First-principles data

Formula & Symmetry & System & lab value & Theory & Remark & Result \\
\hline
trigonal manganese cobalt gallium antimonide Mn$_{3}$Co$_{6}$Ga$_{2}$Sb & P$\bar{3}$m1 & - & - & GGA-PBE & - & volume per atom 12 Å³ per atom \\
tetragonal strontium titanium lead oxide Sr$_{2}$TiPbO$_{6}$ & I4/m & - & - & GGA-PBEsol & - & formation energy from the elements -2.5 eV atom⁻¹ \\
hexagonal ordered GaTe$_{0.5}$Se$_{0.5}$ & P$\bar{6}$m2 & under an applied pressure of 2 GPa & GaTe0.5Se0.5 (alloy, monoclinic, C2/m): band gap 1.8 eV (nanostructure, photoluminescence) & PBE+D3(BJ) & - & calculated band-gap energy 0.3 eV \\
trigonal Mg$_{3}$SbBi & P3m1 & (0001) biaxial strain, ε$_{∥}$ = +1.6%, ε$_{⊥}$ = 0 & - & MACE-MPA-0 (machine-learned potential) & - & softest optical mode frequency at q = 0 (negative if unstable) 52.94 1/cm \\
tetragonal ordered Sn$_{0.2}$Si$_{0.8}$C & I$\bar{4}$m2 & - & - & PET-OMat-S (machine-learned potential) & - & volume per atom 12 Å³ per atom \\
zincblende gallium nitride & F$\bar{4}$3m & biaxially strained by +1% in the (001) plane & unstrained GaN (F-43m): band gap 3.28 eV & HSE06@PBE & - & calculated band-gap energy 2.9 eV \\
hexagonal manganese thallium phosphide Mn$_{2}$TlP$_{3}$ & P$\bar{6}$m2 & under an applied pressure of 9 GPa & - & GGA-PBE & - & electronic DOS in a window of about ±0.2 eV centered on the Fermi energy 0.666 states/eV per atom; spin polarization near E$_{F}$ 50.85 %; largest local spin magnetic moment μ$_{spin}$ 0.989 μB \\
Ga2TeS & Fmmm & - & - & r²SCAN & - & mass density 4.863 g/cm^3; average nearest-neighbor distance ⟨d$_{NN}$⟩ 2.616 Å; cell length a 6.451 Å; b lattice parameter 11.08 Å; unit-cell edge length c 11.43 Å; average distance from the Ga site to its first coordination shell 3.097 Å \\
hexagonal barium titanate & - & -1% [1$\bar{1}$00] uniaxial strain & - & PET-MAD-S 1.6 (machine-learned potential) & - & E$_{strain}$ 0.951 meV/atom; σ (uniaxial, tension positive) -2.342 GPa \\
trigonal tungsten molybdenum sulfide WMo$_{2}$S$_{6}$ & P3m1 & +2% [11$\bar{2}$0] uniaxial strain & - & GFN1-xTB (tight binding) & doubtful: it relaxed to a cell whose proportions differ from the given one's by over 8% & calculated band-gap energy 0.7 eV \\
tetragonal lanthanum yttrium aluminum oxide LaYAl$_{2}$O$_{6}$ & I$\bar{4}$2m & under an applied pressure of 4 GPa & - & SevenNet-0 (machine-learned potential) & - & volume per atom 11 Å³ per atom \\
trigonal yttrium indium gallium selenide Y$_{2}$InGaSe$_{6}$ & P$\bar{3}$m1 & - & - & PET-MAD-S 1.6 (machine-learned potential) & - & formation energy from the elements -1.0 eV atom⁻¹ \\
cubic niobium carbide & - & - & volume 11.16 Å³/atom (diffraction) & GGA-PBE & - & volume per atom 11 Å³ per atom \\
CuInP2Se6 & P-31c & +1.5% biaxial strain in the (0001) plane & unstrained CuInP2Se6 (P-31c): a = 6.402, c = 13.358 Å (diffraction) & PBE+D3(BJ) & - & cell length a 6.453 Å; unit-cell edge length c 12.87 Å; mass density 5.112 g/cm^3; average nearest-neighbor distance ⟨d$_{NN}$⟩ 2.325 Å; smallest first-neighbour distance of selenium 2.221 Å; longest Se bond length in the first coordination shell 2.221 Å \\
hexagonal tungsten molybdenum carbide W$_{2}$MoC$_{3}$ & P$\bar{6}$m2 & +2% [11$\bar{2}$0] uniaxial strain & - & PW91 & - & electronic DOS in a window of about ±0.2 eV centered on the Fermi energy 0.183 states/eV per atom \\
4H-tin disulfide & - & - & band gap 2.22 eV (4-layer polytype, optical absorption) & GW (G0W0@PBE) & - & calculated band-gap energy 1.9 eV \\
orthorhombic Ru-Co-Pt-Ni compound RuCoPtNi & Pmm2 & - & - & GGA-PBEsol & doubtful & magnetization M 0.3 Bohr magnetons per atom \\
NaBiZr2O6 & P4mm & - & - & GGA-PBE & doubtful & m$_{e}$* 1.02 m0 \\
wurtzite-derived zinc silicon nitride & - & +0.5% [100] uniaxial strain & - & optB88-vdW & - & m$_{e}$* 0.33 m0 \\
double perovskite barium magnesium tungstate & - & - & static permittivity 19 (complex perovskite, at microwave frequency) & GGA-PBEsol & - & ε$_{s}$ 21 \\
tetragonal Ta-W compound TaW$_{6}$ & I4/mmm & biaxially strained by +1.5% in the (001) plane & - & GGA-PBE & - & cell length a 3.246 Å; unit-cell edge length c 22.21 Å; mass density 18.22 g/cm^3; average nearest-neighbor distance ⟨d$_{NN}$⟩ 2.776 Å; smallest first-neighbour distance of tungsten 2.768 Å; longest W bond length in the first coordination shell 2.819 Å \\
hexagonal lithium magnesium oxide Li$_{6}$MgO$_{4}$ & P6$_{3}$mc & - & - & MACE-MPA-0 (machine-learned potential) & - & volume per atom 9 Å³ per atom \\
orthorhombic hafnium platinum silicide HfPtSi & Pnma & biaxially strained by +1.5% in the (001) plane & - & PET-OMat-S+D3(BJ) (machine-learned potential) & without LO-TO splitting & highest optical phonon frequency at Γ 384 1/cm \\
GaS & - & sheet, +0.8% uniaxial strain along a shortest lattice vector & - & GGA-PBEsol & - & electron affinity χ 3.8 eV \\